1. As2 P1 Sb1 Si2 Zn2 (C2, monoclinic): DFT (r2SCAN) conduction-band effective mass 0.20 m0
2. Sr2AlNbO6 (P4/mmm), -2% uniaxial strain along [001]: SevenNet-l3i5+D3(BJ) (machine-learned potential) strain energy 2.747 meV atom⁻¹, σ_uniaxial (tensile > 0) -3.479 GPa
3. Gd2AgZn (P4/mmm), -2% biaxial strain in the (001) plane: DFT-PBEsol lattice strain perpendicular to the (001) planes 2.655 %
4. CdSe (cadmium selenide) (P4₂/mnm, tetragonal), +4.5% biaxial strain in the (100) plane, other dimensions held: DFT-PBEsol (remark: doubtful: two programs disagree under PBEsol) strain energy 36.75 meV atom⁻¹
5. KLaZrSnO6 (P-421m): DFT (r2SCAN) volume per atom 13.6 Å3/atom
6. Li2MoSe4 (Fd-3m): DFT (r2SCAN) conduction-band effective mass 0.50 m0
7. C1 Ce2 N2 O2 (P-3m1, trigonal): DFT-PBEsol mass density 5.469 g/cm^3, average nearest-neighbor distance 1.852 angstrom, lattice parameter a 3.868 angstrom, c-axis length 8.254 angstrom, mean distance d_avg of the 7 nearest atoms from the Ce site 2.459 angstrom [experiment: a = 3.944 Å (powder X-ray diffraction)]
8. ordered SnS₁.₅Se₀.₅, 2D sheet: r²SCAN-L theoretical bandgap 1.35 eV
9. Ge1 Si3 Sr2 Zn4 (P-4m2, tetragonal), +1% biaxial strain in the (001) plane: PET-MAD-S 1.6 (machine-learned potential) strain energy 1.413 meV atom⁻¹, average of the two in-plane principal stresses (tension taken as positive) 1.160 GPa
10. Co3PtSe4S4 (C2/m): r²SCAN+rVV10 volume per atom 17.0 Å3/atom
11. Hg1 Pb3 Se2 Te2 (Cmmm, orthorhombic): DFT-PBEsol volume per atom 29.7 Å3/atom
12. Ag1 Nb1 O4 Zn1 (C2, monoclinic), C2 order: DFT-PBEsol energy per atom referenced to the I-4 atomic arrangement -8.172 meV atom⁻¹